Computed values

1. Sn₄Ge₇Si [No. 156], -1% (0001) biaxial strain: MACE-MPA-0 (machine-learned potential) (remark: without LO-TO splitting) highest optical phonon frequency at Γ 321 cm-1
2. Ge₂Bi₂Se₅ [No. 160]: r2SCAN+rVV10 (remark: without LO-TO splitting) highest optical phonon frequency at Γ 211 cm-1
3. GaGeTe [No. 12], uniaxially strained by +2.25% along [100]: rVV10 (remark: doubtful: it relaxed to a cell whose proportions differ from the given one's by over 8%; without LO-TO splitting) highest optical phonon frequency at Γ 259 cm-1 [experimental value: unstrained GaGeTe (alpha, trigonal layered, R-3m): highest zone-centre phonon 296 cm⁻¹ (300 K, Raman scattering)]
4. Ag₄SiGeO₆ [No. 8]: PBEsol (remark: without LO-TO splitting) highest optical phonon frequency at Γ 924 cm-1
5. AlInSe₃ [No. 12], under 3 GPa: r2SCAN+D3(BJ) (remark: without LO-TO splitting) highest optical phonon frequency at Γ 405 cm-1
6. LaTi2Ni [P4/mmm]: r2SCAN (remark: without LO-TO splitting) highest optical phonon frequency at Γ 232 cm-1
7. ZnCa₂C₃N₆ [No. 12], under 16 GPa: N12 (remark: without LO-TO splitting) highest optical phonon frequency at Γ 2265 cm-1
8. CoSr₂O₃ [No. 71], lattice fixed to that of Ca₂CoO₃: r2SCAN (remark: without LO-TO splitting) highest optical phonon frequency at Γ 703 cm-1
9. In₂AlMg [No. 119], +1.5% (001) biaxial strain: PBEsol (remark: without LO-TO splitting) highest optical phonon frequency at Γ 197 cm-1
10. Al₂Ge [No. 164]: r2SCAN+D3(BJ) (remark: without LO-TO splitting) highest optical phonon frequency at Γ 243 cm-1
11. SnAu₂STe₂ [No. 156], lattice fixed to that of In₂SnSTe₂: PET-MAD-S 1.6 (machine-learned potential) (remark: doubtful: a control may not isolate what it is meant to, or may not be quite as described; without LO-TO splitting) highest optical phonon frequency at Γ 193 cm-1
12. TaSi [No. 62], uniaxially strained by +0.5% along [001]: SevenNet-0 (machine-learned potential) (remark: without LO-TO splitting) highest optical phonon frequency at Γ 381 cm-1
13. AlSc₄CuTe₈ [No. 111]: HSEsol (remark: without LO-TO splitting) highest optical phonon frequency at Γ 316 cm-1
14. Sn₂ZrS₃Se₃ [No. 156]: r2SCAN+D3(BJ) (remark: without LO-TO splitting) highest optical phonon frequency at Γ 332 cm-1
15. In₃CuLa₄ [No. 25], uniaxially strained by -1% along [010]: PET-OMat-S (machine-learned potential) (remark: without LO-TO splitting) highest optical phonon frequency at Γ 147 cm-1
16. ZrLi₂RbKTe₄ [No. 3]: HSE06 (remark: without LO-TO splitting) highest optical phonon frequency at Γ 362 cm-1
17. Ga₂Co₃Sr [No. 191], lattice fixed to that of SrIr₃Ga₂: PET-OMat-S (machine-learned potential) (remark: without LO-TO splitting) highest optical phonon frequency at Γ 208 cm-1
18. HfSn₂SiO₈ [No. 44]: r2SCAN (remark: without LO-TO splitting) highest optical phonon frequency at Γ 833 cm-1
19. Co2AlGe2 [P-3m1], +2% biaxial strain in the (0001) plane: PET-OMat-S (machine-learned potential) (remark: without LO-TO splitting) highest optical phonon frequency at Γ 314 cm-1
20. L11 PtCu [R-3m], +1.5% biaxial strain in the (11-20) plane: HSE06 (remark: without LO-TO splitting) highest optical phonon frequency at Γ 207 cm-1
21. Pt₂Pd₃Mg [No. 164], lattice fixed to that of MgPd₃Ag₂: PBEsol (remark: without LO-TO splitting) highest optical phonon frequency at Γ 260 cm-1
22. ordered Sn₀.₅Ge₂.₅N₄ [No. 216]: r2SCAN (remark: without LO-TO splitting) highest optical phonon frequency at Γ 912 cm-1
23. HfBa₂S₄ [No. 139]: r2SCAN (remark: without LO-TO splitting) highest optical phonon frequency at Γ 359 cm-1
24. AlSb [No. 136]: PBEsol (remark: without LO-TO splitting) highest optical phonon frequency at Γ 327 cm-1 [experimental value: AlSb (F-43m): highest zone-centre phonon 319 cm⁻¹ (infrared reststrahlen reflectivity)]
25. MgCaSeS [No. 38], uniaxial ε_[010] = -3.6%, ε⊥ = 0: HSE06 (remark: without LO-TO splitting) highest optical phonon frequency at Γ 374 cm-1
26. Ru₂Si [No. 225]: rev-vdW-DF2 (remark: without LO-TO splitting) highest optical phonon frequency at Γ 392 cm-1
27. Zn₃MgSe₃Te [No. 156]: r2SCAN (remark: without LO-TO splitting) highest optical phonon frequency at Γ 306 cm-1
28. ordered In₀.₆Al₀.₄As [No. 160], uniaxial ε_[0001] = +4.5%, ε⊥ = 0: PBEsol (remark: without LO-TO splitting) highest optical phonon frequency at Γ 331 cm-1
29. Rh4Sn3Pb5 [P-43m], -1.2% uniaxial strain along [110]: SevenNet-l3i5 (machine-learned potential) (remark: without LO-TO splitting) highest optical phonon frequency at Γ 126 cm-1
30. Al₂NiPd₃La₂ [No. 156]: PET-OMat-S (machine-learned potential) (remark: without LO-TO splitting) highest optical phonon frequency at Γ 281 cm-1
31. VNb₂B₄ [No. 71]: r2SCAN (remark: without LO-TO splitting) highest optical phonon frequency at Γ 914 cm-1
32. Sr2ZnO2Br2 [C2/m], +0.5% biaxial strain in the (100) plane: r2SCAN (remark: without LO-TO splitting) highest optical phonon frequency at Γ 697 cm-1